Calculations on monoclinic PtS2 (P2_1/c) with r2SCAN+rVV10 yield a lattice parameter along the a axis of 4.003 angstrom, a lattice parameter b of 5.418 angstrom, a length of lattice vector c of 5.528 angstrom, a density ρ of 7.356 g/cm3, an average nearest-neighbour interatomic distance of 2.184 angstrom and a lattice angle β of the conventional cell of 102.6 degrees. Measurements on PtS2 (P-3m1) find a density of 7.85 g/cm³ (300 K).
With DFT (r2SCAN), we obtain for triclinic C24H56BiI9N4 (P-1) (uniaxial strain ε = +1.5% along [010]) an atomic volume of 12.9 A^3/atom. In experiments on unstrained C24H56BiI9N4 (P-1), the volume is 12.49 Å³/atom (290 K, diffraction).
Calculations on monoclinic SbScSe3 (P2_1/m) with r2SCAN+D3(BJ) yield an E_form of -1.12 eV/atom.
Calculations on tetragonal Br5In2K3 (I4/mmm) ((100)-plane biaxial strain: -1.2%) with DFT (PBEsol) yield an electron effective mass of 0.32 mₑ.
Calculations on Al2Se3S2 (Cm) (+2% uniaxial strain along [010], other dimensions held) with optB88-vdW yield an electron effective mass of 0.63 mₑ.
Calculations on gamma′-Ni3Al (Pm-3m) with HSE03 yield a bulk modulus of 178 GPa. Measurements on it find a bulk modulus of 174 GPa.
Calculations on W4Ru5Ag (C2/m) with PET-MAD-S 1.6 (machine-learned potential) yield an isotropic shear modulus μ (Hill approximation) of 111.6 GPa, a polycrystalline Young's modulus (Hill) of 294.5 GPa, a Voigt-Reuss-Hill Poisson ratio ν_VRH of 0.319, a speed of sound (longitudinal, polycrystalline) of 5.255 km/s, a shear sound speed (polycrystalline) of 2.708 km/s and a Debye temperature from elastic constants of 368.4 K.
Calculations on tetragonal Al2Cu2Hf2IrPt (P-4m2) with PET-OMat-S (machine-learned potential) (remark: without LO-TO splitting) yield a highest optical phonon frequency at Γ of 272 1/cm.
Calculations on Ag3CuSe2 (Ibam) with PET-OMAD-S (machine-learned potential) (remark: doubtful: it relaxed to a cell whose proportions differ from the given one's by over 8%) yield an atomic volume of 18.5 A^3/atom.
Calculations on orthorhombic Fe3O5Sr2 (Cmmm) (spin-restricted) with SOGGA11 (remark: doubtful: it includes the strain energy of another functional's geometry) yield a ΔE relative to the FM-initialized calculation of 471.9 meV per Fe atom.
Calculations on YScNb3C4 (Cm) (+2.4% biaxial strain in the (001) plane) with PET-OMAD-S (machine-learned potential) yield a strain energy of 18.49 meV atom⁻¹ and an average in-plane stress (tensile positive) of 8.836 GPa.
With DFT (r2SCAN), we obtain for orthorhombic Mo4W3 (Fmm2) an E_form of 0.00 eV/atom.